DFT results

Stillinger-Weber (force field) run on Cd3STe2 [No. 119], +2% biaxial strain in the (100) plane finished: volume = 31.5 Å³/atom
DFT-PBEsol run on ordered Ge2.5Sn0.5N4 [No. 6] (remark: doubtful) finished: energy of formation = -0.05 eV/atom
DFT-PBEsol run on intermetallic PdCd3 [No. 221] finished: volume = 18.0 Å³/atom
PET-MAD-S 1.6 (machine-learned potential) run on ZrSeTe [P3m1] (remark: doubtful: it includes the strain energy of another functional's geometry) finished: energy of formation = -1.30 eV/atom
DFT-PBE run on h-MgO [No. 194], +0.75% uniaxial strain along [0001] finished: calculated smallest direct gap = 3.250 eV; vs experimental value: unstrained MgO (rock-salt, Fm-3m): band gap 8.0 eV (approximate value)
DFT-r2SCAN run on ordered MgSe0.25Te0.75 [No. 115] finished: calculated band gap = 2.78 eV
PBE+U run on CaCoV2O7 [P21] finished: net moment = 0.46 μB/atom
DFT (LDA) run on InGaAl4As6 [C222] finished: calculated smallest direct gap = 1.053 eV
DFT (LDA) run on intermetallic RuCu [No. 221] finished: volume = 12.1 Å³/atom
DFT-PBEsol run on ordered NiGe0.5Si0.5 [No. 11], -1.2% uniaxial strain along [100] finished: lattice constant a = 5.164 Å, lattice constant b = 3.405 Å, lattice constant c = 5.659 Å, density = 7.279 g/cm³, mean distance to the nearest neighbour = 2.288 Å, shortest distance from Ge to its first shell of neighbours = 2.325 Å
PBE+D4 run on SrAuSi3 [I4mm], +2.25% biaxial strain in the (001) plane finished: volume = 19.4 Å³/atom
GFN1-xTB (tight binding) run on ordered W0.5Mo0.5S2 [No. 187], +1.5% uniaxial strain along [0001], other dimensions held (remark: doubtful: it relaxed to a cell whose proportions differ from the given one's by over 8%) finished: energy relative to the unstrained cell = 0.940 meV/atom, uniaxial stress, positive in tension = 1.099 GPa
DFT-PBE run on orthorhombic TiNiSi [Pnma], at 3 GPa finished: density of states within about 0.4 eV of the Fermi level = 0.543 states/eV per atom
DFT-r2SCAN run on Ga3As2N, freestanding sheet, on the lattice of Ga3P2N finished: hole mass (harmonic mean over directions) = 0.562 m_e
DFT-PBEsol run on zirconium nickel silicide (ZrNi6Si6) [No. 191] finished: volume = 12.1 Å³/atom
DFT-PBE run on magnesium zinc chloride (Mg2ZnCl6), freestanding sheet finished: lattice constant a = 3.639 Å, lattice constant b = 18.89 Å, mean distance to the nearest neighbour = 2.503 Å, height between the outermost atoms = 2.764 Å
DFT-PBE run on KLaSn2O6 [P4/mmm] (remark: doubtful) finished: hole mass (harmonic mean over directions) = 2.086 m_e
DFT-PBEsol run on double perovskite Cs2AgInF6 finished: shear modulus (Hill average) = 13.65 GPa, Young's modulus (Hill average) = 37.34 GPa, elastic constant C11 = 67.10 GPa, elastic constant C12 = 37.15 GPa, elastic constant C44 = 12.83 GPa
DFT (LDA) run on thiospinel Co3S4 finished: density of states within about 0.4 eV of the Fermi level = 0.667 states/eV per atom
mBJ run on Na2Zn2CSe [No. 99] finished: hole mass (harmonic mean over directions) = 1.154 m_e
DFT-PBE run on SnGeSiN4 [No. 6] (remark: doubtful) finished: energy of formation = -0.20 eV/atom
MACE-MPA-0 (machine-learned potential) run on intermetallic Fe2Ni [No. 225] finished: lowest optical phonon at the zone centre (negative if imaginary) = 209.1 cm⁻¹
DFT (LDA) run on zirconium tin sulfide (ZrSnS4) [No. 10] finished: volume = 21.2 Å³/atom
PET-MAD-S 1.6 (machine-learned potential) run on sodium lithium mercury telluride (NaLiHgTe2) [No. 115] finished: volume = 30.6 Å³/atom
DFT-PBE run on hafnium cobalt silicide (HfCoSi) [No. 216], -2.25% biaxial strain in the (110) plane finished: density of states within about 0.2 eV of the Fermi level = 1.452 states/eV per atom, mean Fermi velocity = 1.735 10⁵ m/s, spin polarisation near the Fermi level = -20.10 %, largest spin moment on one atom = 0.323 μB
SevenNet-0 (machine-learned potential) run on TaOTe [No. 65] (remark: doubtful: it relaxed to a cell whose proportions differ from the given one's by over 8%) finished: energy of formation = -1.27 eV/atom
DFT-PBEsol run on lutetium aluminum tantalum oxide (LuAlTa2O8) [No. 3] finished: hole mass (harmonic mean over directions) = 1.855 m_e
DFT-PBE run on AsTaTe4 [No. 65], at 2 GPa (remark: doubtful) finished: density of states within about 0.2 eV of the Fermi level = 0.379 states/eV per atom
SevenNet-l3i5 (machine-learned potential) run on In2GaAlO6 [R3], +2% biaxial strain in the (11-20) plane finished: volume = 11.5 Å³/atom
PET-OMat-S (machine-learned potential) run on ferroelectric LiNbO3, -0.5% biaxial strain in the (10-10) plane finished: volume = 11.0 Å³/atom; vs experimental value: unstrained LiNbO3 (R3c): volume 10.62 Å³/atom (293 K, diffraction)
vdW-DF-cx run on YSc4N5 [R-3m], -0.5% uniaxial strain along [0001] finished: calculated band gap = 0.00 eV
DFT-PBEsol run on V3O4 [Fd-3m], +2.4% biaxial strain in the (001) plane, other dimensions held finished: mean distance to the nearest neighbour = 1.965 Å, longest distance from V to its first shell of neighbours = 2.051 Å